{"compound": "LuIr3B2", "space_group": "P6/mmm", "method": "DFT-PBE", "remark": "doubtful: it includes the strain energy of another functional's geometry", "formation energy [eV/atom]": -0.63}
{"compound": "In3GaNSb3", "space_group": "Pmm2", "method": "PET-MAD-S 1.6 (machine-learned potential)", "formation energy [eV/atom]": 0.06}
{"compound": "MgLa2TiO6", "space_group": "P21/c", "system": "+1.6% uniaxial strain along [100]", "method": "CHGNet 0.3.0 (machine-learned potential)", "volume [Å³/atom]": 12.6, "lab value": "unstrained MgLa2TiO6 (P21/c): volume = 12.10 Å³/atom (diffraction)"}
{"compound": "hcp Pd", "space_group": "P63/mmc", "method": "DFT-PBEsol", "density of states within about 0.2 eV of the Fermi level [states/eV per atom]": 2.295, "mean Fermi velocity [10⁵ m/s]": 2.522, "shear modulus (Hill average) [GPa]": 44.31, "Young's modulus (Hill average) [GPa]": 123.9, "elastic constant C11 [GPa]": 278.2, "elastic constant C12 [GPa]": 189.5, "lab value": "Pd (Fm-3m): shear modulus = 43 GPa (polycrystal, 298 K, coarse-grained, ultrasonic), Young's modulus = 117 GPa (99.5% purity)"}
{"compound": "AlB5N6", "space_group": "P-62m", "system": "+1.5% biaxial strain in the (0001) plane", "method": "GFN1-xTB (tight binding)", "calculated band gap [eV]": 1.96}
{"compound": "ScSbSeTe2", "space_group": "P21/m", "method": "r²SCAN+D3(BJ)", "mean electron effective mass [m_e]": 0.65}
{"compound": "ordered Ge0.2Si0.8", "space_group": "R3m", "system": "uniaxial strain ∥ [11-20]: -2.25%", "method": "DFT-PBEsol", "lattice constant a [Å]": 3.869, "lattice constant c [Å]": 47.57, "density [g/cm³]": 3.033, "mean distance to the nearest neighbour [Å]": 2.351, "shortest distance from Si to its first shell of neighbours [Å]": 2.345, "longest distance from Si to its first shell of neighbours [Å]": 2.399}
{"compound": "LiNi", "space_group": "Pm-3m", "method": "DFT-PBEsol", "remark": "doubtful", "density of states within about 0.2 eV of the Fermi level [states/eV per atom]": 0.831}
{"compound": "K2AgFeF6", "space_group": "I4/mmm", "method": "PBE+U", "volume [Å³/atom]": 16.6}
{"compound": "ordered In0.25Ga0.25Al0.5N", "space_group": "Cm", "system": "uniaxial strain ∥ [010]: -2.4%", "method": "DFT-PBEsol", "remark": "without LO-TO splitting", "highest zone-center phonon frequency [cm-1]": 727}
{"compound": "Sb4SSe3I4", "space_group": "Pm", "method": "DFT (LDA)", "mean electron effective mass [m_e]": 0.30}
{"compound": "orthorhombic CaBr2", "system": "biaxially strained by +1.2% in the (100) plane", "method": "DFT-PBEsol", "lowest optical phonon at the zone centre (negative if imaginary) [cm⁻¹]": 36.82}
{"compound": "tetragonal perovskite BaTiO3", "system": "shear strain of +1.8% between the [110] and [001] directions", "method": "PBE0", "remark": "doubtful: the cells may differ in a second way, such as a distortion that only some of them made, so their differences needn't come from the stated change", "calculated band gap [eV]": 4.30, "lab value": "BaTiO3 (P4mm): band gap = 3.2 eV (undoped)"}
{"compound": "Pb2SnSe3", "space_group": "P-3m1", "system": "pressurized to 4 GPa", "method": "DFT-r2SCAN", "volume [Å³/atom]": 26.9}
{"compound": "PbZnSe2", "space_group": "I4/mcm", "system": "on the lattice of PbZnTe2", "method": "DFT (LDA)", "remark": "doubtful", "density of states within about 0.2 eV of the Fermi level [states/eV per atom]": 0.077}
{"compound": "TiTa6", "space_group": "R-3", "method": "EAM (force field)", "remark": "without LO-TO splitting", "highest zone-center phonon frequency [cm-1]": 225}